SnAg2Cs2Te4 (C222) | r²SCAN+rVV10 | ρ: 5.48 g/cm^3 | energy relative to competing phases: 46 meV/atom | cohesive energy of the solid: 2.97 eV/atom
Ca4LaO(BO3)3 (Cm) | r2SCAN | total magnetic moment per atom: 0.00 μ_B/atom
WZnSrBaO6 (F-43m) | r²SCAN+rVV10 | formation enthalpy: -2.76 eV/atom
rock-salt hafnium nitride (Fm-3m) | r2SCAN | atomic volume: 11.6 Å³/atom; vs observed: volume 11.53 Å³/atom (diffraction)
(310) antiperovskite GaCo3N surface | r2SCAN | work function φ: 4.50 eV
CaMgTi2O6 (R3), interstitial Cu | r²SCAN, against HSE06's band edges | donor energy level below the bottom of the conduction band: 0.95 eV | depth ΔE of the deepest defect level from the closer of Ec and Ev: 2.58 eV
GaCd7Cu16O32 (I-4) | r²SCAN+U | calculated energy band gap: 0.00 eV
GaBiTeO6 (P312) | r²SCAN, of the electrons alone, at long wavelengths | birefringence: 0.014 | refractive index n: 2.154
GaMnV6 (P4/mmm) | r2SCAN | total magnetic moment per atom: 0.16 μ_B/atom
β-InSe (P63/mmc), In on Se's site | the study of a defect in DD-RSH-CAM (with r²SCAN+rVV10's lattice and size correction) | donor level below the CBM (DD-RSH-CAM): 0.45 eV | defect acceptor ionization energy EA − EV from DD-RSH-CAM: 1.44 eV | depth of the deepest CTL from the closest band edge (DD-RSH-CAM functional): 0.45 eV
LiKSi2O5 (P21) | r²SCAN+rVV10 | bulk elastic modulus: 47 GPa
Al3La4O10 (I4/mmm) | r2SCAN | formation enthalpy: -3.52 eV/atom
Pd15AgSn4 (P4/mmm) | r2SCAN | ρ: 11.37 g/cm^3 | energy relative to competing phases: 19 meV/atom | cohesive energy of the solid: 4.27 eV/atom | total density of states (TDOS) at EF: 0.59 per eV per atom
ZnMn7N2 (P4/mmm) | r2SCAN (remark: 68% if the elements aren't told apart) | Wulff area fraction of the main facet family: 43 %
Mg3CuO4 (Pm-3m) | r2SCAN | ρ: 4.51 g/cm^3 | energy relative to competing phases: 30 meV/atom | cohesive energy of the solid: 4.95 eV/atom | total density of states (TDOS) at EF: 0.17 per eV per atom
(201) CoScSi surface (Pnma) | r2SCAN (remark: on (201), N next to Sc, H to Co and Sc) | NH3 dissociated-state energy with the fragments next to each other (r2SCAN meta-GGA): -2.73 eV
(100) CoCu2SiO5 surface (C2/m), on: anion | r²SCAN+U | adsorption energy of atomic hydrogen on a surface anion: -0.55 eV
YZr15Si16 (Cm), dilute Y solute | r2SCAN | solution energy E_sol of the solute: -1.35 eV | dopant solution enthalpy ΔH_sol at the solid solubility limit: 0.44 eV | solute misfit volume ΔV: 6.7 Å3 | dopant–vacancy binding energy: 0.09 eV
Sn2Ni2NbSc (I-42d) | r²SCAN+rVV10 | total magnetic moment per atom: 0.00 μ_B/atom
GaCsTe2 (C2/c) | r²SCAN+rVV10 | atomic volume: 39.6 Å³/atom
(10-10) SnZnMg surface (P63mc) | r2SCAN | surface energy per unit area: 0.71 J/m²
hexagonal antiperovskite Ba3SbN (P63/mmc) | r²SCAN+rVV10 | modulus of rigidity (G): 16 GPa | Young modulus: 42 GPa
(111) Zr3As surface (P42/n) | r2SCAN | surface energy per unit area: 1.75 J/m²
Au4Bi2O5 (Pnna) | HSE06 | calculated energy band gap: 1.92 eV